## C15 HfZn2 (Fd-3m)
PBE results
average volume per atom: 16.3 Å³/atom
measured: volume = 16.34 Å³/atom (diffraction)

## Ho4NiCd (F-43m)
PBE results
ΔEf: -0.32 eV per atom

## CaHgSn2 (P4/mmm)
optB88-vdW results
ΔEf: -0.55 eV per atom

## BaZnSe2 (P3m1), at 1 GPa
PBE results
average volume per atom: 33.4 Å³/atom

## AsB3O6 (C2)
PBEsol results
remark: doubtful
a-axis length: 6.896 angstrom
cell length b: 5.223 angstrom

## NiWO4 (P2/c), +2% uniaxial strain along [100]
r2SCAN results
remark: not the ground state
longest center-to-vertex distance in the O coordination polyhedron: 2.121 angstrom
mean strain normal to the load axis: -0.590 %

## ZnSnAl4O8 (C2/m), +1.5% biaxial strain in the (001) plane
HSE06@PBE results
theoretical direct band gap: 2.125 eV

## Ta3Nb2C5 (R-3m), -1% biaxial strain in the (0001) plane
PET-MAD-S 1.6 (machine-learned potential) results
E_strain: 2.485 meV/atom
mean in-plane stress σ∥ (positive = tensile): -3.565 GPa

## CoRu (R-3m)
PBE results
remark: not the ground state; doubtful
net magnetization: 0.52 μB/atom

## SiGe (P-6m2), at 0.5 GPa
SevenNet-0 (machine-learned potential) results
average volume per atom: 21.8 Å³/atom

## indium nitride (InN) (F-43m), -3% biaxial strain in the (001) plane
PBE results
crystallographic density Dx: 6.803 g/cm³
mean nearest-neighbour (NN) spacing: 2.172 angstrom
shortest N–neighbor distance in the first coordination shell: 2.172 angstrom
longest center-to-vertex distance in the N coordination polyhedron: 2.172 angstrom
relative change in the (001) interplanar spacing: 3.686 %
measured: unstrained InN (cubic, F-43m): density = 6.97 g/cm³ (X-ray)

## Rb5CuSe3 (P-62m), +3% biaxial strain in the (11-20) plane, other dimensions held
r2SCAN results
effective mass of electrons: 0.28 m_e

## GeSSe (P2_1/m)
r²SCAN+rVV10 results
remark: doubtful: it includes the strain energy of another functional's geometry
ΔEf: -0.25 eV per atom

## double perovskite Ba2NiMoO6 (Fm-3m)
PBE results
remark: not the ground state
crystallographic density Dx: 6.556 g/cm³
mean nearest-neighbour (NN) spacing: 2.143 angstrom
a-axis length: 8.104 angstrom
avg. NN distance at the Ni site (6 neighbors): 2.110 angstrom
measured: a = 8.049 Å (diffraction)

## ZrTiSiN (R3m)
r2SCAN results
ΔEf: -1.13 eV per atom

## Al2TeSe, ultrathin sheet
LDA results
average in-plane Young's modulus Y2D: 68.07 N/m

## Ba2TiPbO6 (P4/mmm)
PBEsol results
softest optical mode frequency at q = 0 (negative if unstable): -288.9 cm^-1

## WMoTe4, ultrathin sheet
PW91 results
ionization energy: 4.86 eV

## AgIn (R-3m), +3% biaxial strain in the (0001) plane
PBEsol results
a-axis length: 3.264 angstrom
cell parameter along the c axis: 13.49 angstrom
crystallographic density Dx: 8.915 g/cm³
mean nearest-neighbour (NN) spacing: 2.934 angstrom
shortest In–neighbor distance in the first coordination shell: 2.934 angstrom
longest center-to-vertex distance in the In coordination polyhedron: 3.264 angstrom

## CoPtFe2 (Pmmm)
PBEsol results
crystallographic density Dx: 12.47 g/cm³
mean nearest-neighbour (NN) spacing: 2.494 angstrom
a-axis length: 2.643 angstrom
cell length b: 3.514 angstrom
cell parameter along the c axis: 5.242 angstrom
avg. NN distance at the Fe site (12 neighbors): 2.585 angstrom

## CsLiSe2 (P6_3/mmc)
PBE+D4 results
effective mass of electrons: 0.53 m_e

## Ba2MgTe3 (P-6)
PET-OMat-S (machine-learned potential) results
ΔEf: -1.17 eV per atom

## PbBi2SnO6 (R3)
SevenNet-l3i5 (machine-learned potential) results
average volume per atom: 16.4 Å³/atom

## YSc2In2N5 (C2/m)
PBEsol results
theoretical energy gap: 1.37 eV